Calculated properties

- AlB2-type titanium diboride: GGA-PBE D(E) averaged from about 0.2 eV below to about 0.2 eV above E<sub>F</sub> 0.130 states/eV per atom, free-carrier plasma energy averaged over all directions 3.582 eV, intraband plasma frequency ω<sub>p</sub> (E ∥ ab) 3.678 eV, orientationally averaged ρλ figure of merit 22.85 10⁻¹⁶ Ω m², in-plane ρ<sub>0</sub> × λ (⊥ c) 21.05 10⁻¹⁶ Ω m², bulk resistivity × MFP, c direction 27.57 10⁻¹⁶ Ω m²
- hcp Cd (space group P63/mmc), +1.5% shear strain between [0001] and [11-20]: PBEsol+SOC D(E) averaged from about 0.2 eV below to about 0.2 eV above E<sub>F</sub> 0.229 states/eV per atom, average band velocity magnitude at E<sub>F</sub> 13.11 10⁵ m/s
- B2 AuZn (space group Pm-3m): r²SCAN D(E) averaged from about 0.2 eV below to about 0.2 eV above E<sub>F</sub> 0.228 states/eV per atom, average band velocity magnitude at E<sub>F</sub> 15.26 10⁵ m/s, free-carrier plasma energy averaged over all directions 9.643 eV, orientationally averaged ρλ figure of merit 8.311 10⁻¹⁶ Ω m²
- tetragonal Co<sub>2</sub>ScSi<sub>2</sub> (space group I4/mmm): GGA-PBEsol D(E) averaged from about 0.2 eV below to about 0.2 eV above E<sub>F</sub> 0.511 states/eV per atom, Voigt–Reuss–Hill shear modulus 97.36 GPa, VRH Young's modulus 245.6 GPa, stiffness matrix element C11 272.4 GPa, stiffness matrix element C12 125.5 GPa, stiffness matrix element C13 111.2 GPa
- L21 AlCu<sub>2</sub>Zr: r²SCAN D(E) averaged from about 0.2 eV below to about 0.2 eV above E<sub>F</sub> 0.287 states/eV per atom, average band velocity magnitude at E<sub>F</sub> 7.768 10⁵ m/s, free-carrier plasma energy averaged over all directions 5.519 eV, orientationally averaged ρλ figure of merit 12.20 10⁻¹⁶ Ω m²
- hcp lithium, +3% strain along [0001], no Poisson relaxation: GGA-PBEsol D(E) averaged from about 0.2 eV below to about 0.2 eV above E<sub>F</sub> 0.489 states/eV per atom, average band velocity magnitude at E<sub>F</sub> 7.811 10⁵ m/s, free-carrier plasma energy averaged over all directions 6.494 eV, intraband plasma frequency ω<sub>p</sub> (E ∥ ab) 6.576 eV, free-carrier plasma energy in the c direction 6.327 eV, orientationally averaged ρλ figure of merit 9.786 10⁻¹⁶ Ω m²; vs lab value: unstrained Li (Im-3m): plasma energy = 6.4 eV (by fitting optical data), plasma energy = 6.4 eV (Drude fit to optical data)
- orthorhombic MoNSiW (space group Pmm2), at the lattice parameters of WMoCSi: r²SCAN D(E) averaged from about 0.2 eV below to about 0.2 eV above E<sub>F</sub> 0.423 states/eV per atom, average band velocity magnitude at E<sub>F</sub> 4.193 10⁵ m/s, free-carrier plasma energy averaged over all directions 4.282 eV, orientationally averaged ρλ figure of merit 13.10 10⁻¹⁶ Ω m²
- cubic Mo<sub>2</sub>NbW (space group Fm-3m): GGA-PBE D(E) averaged from about 0.2 eV below to about 0.2 eV above E<sub>F</sub> 0.496 states/eV per atom